DFT results

Formula; Symmetry; Case; experimental value; Theory; Remark; Result
rhombohedral CaIrGe₂ (calcium iridium germanide); R-3m, rhombohedral; on the lattice of SrIrGe2; -; PBEsol+SOC; -; density of states within about 0.2 eV of the Fermi level 0.624 states/eV per atom
rhombohedral ordered Ga₀.₂₅Al₀.₇₅N; R3m, rhombohedral; at 12 GPa; Ga0.25Al0.75N (alloy, wurtzite, P63mc): band gap 5.25 eV (film, 300 K, deep-UV photoluminescence); GW (G₀W₀@HSE06); -; calculated band gap 4.54 eV
orthorhombic Ga₂AlPSb₂; Imm2, orthorhombic; -; -; GGA-PBEsol; -; volume 25.6 Å³ per atom
tetragonal Ba₂Y₂Li₃Ag intermetallic; I4mm, tetragonal; -; -; HSE06 hybrid DFT; -; "density of states within about 0.4 eV of the Fermi level 0.862 states/eV per atom; shear modulus (Hill average) 10.81 GPa; Young's modulus (Hill average) 27.52 GPa; highest zone-centre vibration of the computed cell 280.9 cm⁻¹; energy of mixing from BaYAg2 and BaYLi2 in the P4/mmm structure -9.338 meV/atom; Poisson's ratio (Hill average) 0.273"
monoclinic AgCuZn₄ intermetallic; C2/m, monoclinic; -; -; r2SCAN meta-GGA; -; "electron-phonon coupling constant λ 0.327; electrons' mean free path at 300 K 19.81 nm"
monoclinic Nb₂O₅ (niobium oxide); P2₁/m, monoclinic; -; Nb2O5 (C2/c): volume 11.91 Å³/atom (diffraction); SCAN+rVV10; -; volume 12.2 Å³ per atom
rhombohedral Ga₄BP₄Sb; R3m, rhombohedral; at 12 GPa; -; r2SCAN meta-GGA; -; lowest optical phonon at the zone centre (negative if imaginary) 35.40 cm⁻¹
Sr3SSe2; P-3m1; at 2 GPa; -; M05; -; calculated band gap 4.24 eV
monoclinic SrCa₃Cl₄Br₄; Cm, monoclinic; -; -; HSE06 hybrid DFT; doubtful: it includes the strain energy of another functional's geometry; energy of mixing from SrClBr and CaClBr in the P21/m structure 3.688 meV/atom
monoclinic MgOF; C2/m, monoclinic; -; -; r2SCAN meta-GGA; -; lowest optical phonon at the zone centre (negative if imaginary) 195.3 cm⁻¹
cubic Sr₂Sn intermetallic; Fm-3m, cubic; at 2 GPa; Sr2Sn (Pnma) at ambient pressure: volume 37.95 Å³/atom (diffraction); r2SCAN meta-GGA; -; volume 40.1 Å³ per atom
trigonal CdGa₂HfO₆ (cadmium gallium hafnium oxide); P-3m1, trigonal; -; -; SevenNet-l3i5+D3(BJ) (machine-learned potential); -; formation energy -2.15 eV per atom